Simulation summary

NbZn2 (P63/mmc) / DFT (r2SCAN) / rigidity modulus 92.0 GPa / Young's modulus 230 GPa / transverse contraction ratio 0.25 / D_calc 8.40 g/cm3 / inverse volume compressibility 155 GPa / universal anisotropy index (5G_V/G_R + K_V/K_R − 6) 0.02
orthorhombic CoSn2O5 (Cmcm) / r²SCAN+U / rigidity modulus 62.3 GPa / Young's modulus 166 GPa / transverse contraction ratio 0.33 / D_calc 5.98 g/cm3 / inverse volume compressibility 161 GPa / universal anisotropy index (5G_V/G_R + K_V/K_R − 6) 0.51
BaZn2AlSn (I4mm) / DFT (r2SCAN) / rigidity modulus 26.9 GPa / Young's modulus 68.6 GPa / transverse contraction ratio 0.27 / D_calc 5.69 g/cm3 / inverse volume compressibility 50.6 GPa / universal anisotropy index (5G_V/G_R + K_V/K_R − 6) 0.06
trigonal Sr3Ga3Ge2SbO14 (P321) / DFT (r2SCAN) / rigidity modulus 46.7 GPa / Young's modulus 122 GPa / transverse contraction ratio 0.31 / D_calc 5.13 g/cm3 / inverse volume compressibility 106 GPa / universal anisotropy index (5G_V/G_R + K_V/K_R − 6) 0.23
Lu2Au (Pnma) / DFT (r2SCAN) / rigidity modulus 33.5 GPa / Young's modulus 88.3 GPa / transverse contraction ratio 0.32 / D_calc 12.5 g/cm3 / inverse volume compressibility 79.3 GPa / universal anisotropy index (5G_V/G_R + K_V/K_R − 6) 0.49
BaScSe3 (C2/m) / r²SCAN+rVV10 / rigidity modulus 19.0 GPa / Young's modulus 48.8 GPa / transverse contraction ratio 0.29 / D_calc 4.78 g/cm3 / inverse volume compressibility 34.3 GPa / universal anisotropy index (5G_V/G_R + K_V/K_R − 6) 1.2
tetragonal TiPtCu (I4mm) / DFT (r2SCAN) / rigidity modulus 62.6 GPa / Young's modulus 169 GPa / transverse contraction ratio 0.35 / D_calc 11.8 g/cm3 / inverse volume compressibility 189 GPa / universal anisotropy index (5G_V/G_R + K_V/K_R − 6) 4.1
trigonal CaMg2Bi2 (P-3m1) / r²SCAN+rVV10 / rigidity modulus 26.8 GPa / Young's modulus 65.8 GPa / transverse contraction ratio 0.23 / D_calc 5.66 g/cm3 / inverse volume compressibility 39.9 GPa / universal anisotropy index (5G_V/G_R + K_V/K_R − 6) 0.10; vs measured: density 5.8 g/cm³ (Al2CaSi2 type, direct density measurement), bulk modulus 37 GPa (synchrotron XRD in a diamond anvil cell)
orthorhombic Hf5B6 (Cmmm) / DFT (r2SCAN) / rigidity modulus 193 GPa / Young's modulus 445 GPa / transverse contraction ratio 0.15 / D_calc 12 g/cm3 / inverse volume compressibility 214 GPa / universal anisotropy index (5G_V/G_R + K_V/K_R − 6) 0.12
tetragonal Rb2AlF5 (P4/mmm) / DFT (r2SCAN) / rigidity modulus 18.2 GPa / Young's modulus 45.4 GPa / transverse contraction ratio 0.25 / D_calc 3.37 g/cm3 / inverse volume compressibility 27.8 GPa / universal anisotropy index (5G_V/G_R + K_V/K_R − 6) 1.2
orthorhombic Ca3SbP (Pnma) / r²SCAN+rVV10 / rigidity modulus 22.7 GPa / Young's modulus 57.9 GPa / transverse contraction ratio 0.27 / D_calc 2.99 g/cm3 / inverse volume compressibility 42.7 GPa / universal anisotropy index (5G_V/G_R + K_V/K_R − 6) 0.15
rhombohedral Ba2Mg16Zn (R3m) / DFT (r2SCAN) / rigidity modulus 21.9 GPa / Young's modulus 53.8 GPa / transverse contraction ratio 0.23 / D_calc 2.44 g/cm3 / inverse volume compressibility 32.9 GPa / universal anisotropy index (5G_V/G_R + K_V/K_R − 6) 0.13
hexagonal NaBaP (P-62m) / r²SCAN+rVV10 / rigidity modulus 24.8 GPa / Young's modulus 60.8 GPa / transverse contraction ratio 0.23 / D_calc 3.77 g/cm3 / inverse volume compressibility 37.0 GPa / universal anisotropy index (5G_V/G_R + K_V/K_R − 6) 0.15
tetragonal Ti2RhPd (P4/mmm) / DFT (r2SCAN) / rigidity modulus 64.1 GPa / Young's modulus 172 GPa / transverse contraction ratio 0.34 / D_calc 8.38 g/cm3 / inverse volume compressibility 181 GPa / universal anisotropy index (5G_V/G_R + K_V/K_R − 6) 0.59
rhombohedral SrNi12B6 (R-3m) / DFT (r2SCAN) / rigidity modulus 104 GPa / Young's modulus 264 GPa / transverse contraction ratio 0.26 / D_calc 7.39 g/cm3 / inverse volume compressibility 187 GPa / universal anisotropy index (5G_V/G_R + K_V/K_R − 6) 0.05
SrCu2Al3 (Cmcm) / DFT (r2SCAN) / rigidity modulus 54.4 GPa / Young's modulus 132 GPa / transverse contraction ratio 0.22 / D_calc 4.47 g/cm3 / inverse volume compressibility 76.4 GPa / universal anisotropy index (5G_V/G_R + K_V/K_R − 6) 0.35
monoclinic CmSCl (P21/c) / r²SCAN+rVV10 / rigidity modulus 23.4 GPa / Young's modulus 60.5 GPa / transverse contraction ratio 0.29 / D_calc 6.74 g/cm3 / inverse volume compressibility 44.3 GPa / universal anisotropy index (5G_V/G_R + K_V/K_R − 6) 1.1
orthorhombic SrAgZn (Imm2) / DFT (r2SCAN) / rigidity modulus 16.8 GPa / Young's modulus 44.3 GPa / transverse contraction ratio 0.32 / D_calc 5.86 g/cm3 / inverse volume compressibility 38.6 GPa / universal anisotropy index (5G_V/G_R + K_V/K_R − 6) 0.40
monoclinic Sc6Si2BiSe3 (C2/m) / DFT (r2SCAN) / rigidity modulus 48.5 GPa / Young's modulus 120 GPa / transverse contraction ratio 0.24 / D_calc 4.91 g/cm3 / inverse volume compressibility 76.0 GPa / universal anisotropy index (5G_V/G_R + K_V/K_R − 6) 0.33
tetragonal Hf5MnZn4 (P4/mmm) / DFT (r2SCAN) / rigidity modulus 63.9 GPa / Young's modulus 165 GPa / transverse contraction ratio 0.29 / D_calc 11.6 g/cm3 / inverse volume compressibility 133 GPa / universal anisotropy index (5G_V/G_R + K_V/K_R − 6) 0.79
rhombohedral C12H24INaO6 (R-3) / r²SCAN+rVV10 / rigidity modulus 8.9 GPa / Young's modulus 22.6 GPa / transverse contraction ratio 0.27 / D_calc 1.72 g/cm3 / inverse volume compressibility 15.9 GPa / universal anisotropy index (5G_V/G_R + K_V/K_R − 6) 0.30
hexagonal Mg3PtAu2Ga3 (P-62m) / DFT (r2SCAN) / rigidity modulus 30.3 GPa / Young's modulus 82.0 GPa / transverse contraction ratio 0.35 / D_calc 9.24 g/cm3 / inverse volume compressibility 87.0 GPa / universal anisotropy index (5G_V/G_R + K_V/K_R − 6) 1.2
Cu2F5 (P-1) / DFT (r2SCAN) / rigidity modulus 28.4 GPa / Young's modulus 71.7 GPa / transverse contraction ratio 0.26 / D_calc 4.49 g/cm3 / inverse volume compressibility 44.6 GPa / universal anisotropy index (5G_V/G_R + K_V/K_R − 6) 3.2
tetragonal InBi (P4/nmm) / r²SCAN+rVV10 / rigidity modulus 17.0 GPa / Young's modulus 44.1 GPa / transverse contraction ratio 0.30 / D_calc 8.82 g/cm3 / inverse volume compressibility 34.2 GPa / universal anisotropy index (5G_V/G_R + K_V/K_R − 6) 1.3
triclinic C12H10Cl2N2O6 (P-1) / r²SCAN+rVV10 / rigidity modulus 9.8 GPa / Young's modulus 25.7 GPa / transverse contraction ratio 0.31 / D_calc 1.90 g/cm3 / inverse volume compressibility 18.6 GPa / universal anisotropy index (5G_V/G_R + K_V/K_R − 6) 9.6
hexagonal ZrSeS (P63mc) / r²SCAN+rVV10 / rigidity modulus 21.1 GPa / Young's modulus 52.7 GPa / transverse contraction ratio 0.25 / D_calc 4.56 g/cm3 / inverse volume compressibility 27.8 GPa / universal anisotropy index (5G_V/G_R + K_V/K_R − 6) 6.5
trigonal Ba6Rh2Te (P-31m) / DFT (r2SCAN) / rigidity modulus 6.6 GPa / Young's modulus 17.8 GPa / transverse contraction ratio 0.35 / D_calc 4.58 g/cm3 / inverse volume compressibility 19.4 GPa / universal anisotropy index (5G_V/G_R + K_V/K_R − 6) 1.4
tetragonal Ti2NiAu (P4mm) / DFT (r2SCAN) / rigidity modulus 63.9 GPa / Young's modulus 169 GPa / transverse contraction ratio 0.32 / D_calc 9.66 g/cm3 / inverse volume compressibility 157 GPa / universal anisotropy index (5G_V/G_R + K_V/K_R − 6) 0.80
tetragonal Zr5Ru4Cu (P4/mmm) / DFT (r2SCAN) / rigidity modulus 76.2 GPa / Young's modulus 200 GPa / transverse contraction ratio 0.31 / D_calc 8.86 g/cm3 / inverse volume compressibility 174 GPa / universal anisotropy index (5G_V/G_R + K_V/K_R − 6) 0.25
hexagonal CaRh6SiSb3 (P-6m2) / DFT (r2SCAN) / rigidity modulus 72.0 GPa / Young's modulus 189 GPa / transverse contraction ratio 0.31 / D_calc 9.30 g/cm3 / inverse volume compressibility 170 GPa / universal anisotropy index (5G_V/G_R + K_V/K_R − 6) 0.10
BaZnF4 (Pnma) / DFT (r2SCAN) / rigidity modulus 27.1 GPa / Young's modulus 70.4 GPa / transverse contraction ratio 0.30 / D_calc 5.23 g/cm3 / inverse volume compressibility 55.0 GPa / universal anisotropy index (5G_V/G_R + K_V/K_R − 6) 0.78
orthorhombic Ca2AgCoF8 (Cmmm) / r²SCAN+U / rigidity modulus 23.8 GPa / Young's modulus 64.2 GPa / transverse contraction ratio 0.35 / D_calc 3.81 g/cm3 / inverse volume compressibility 69.1 GPa / universal anisotropy index (5G_V/G_R + K_V/K_R − 6) 3.5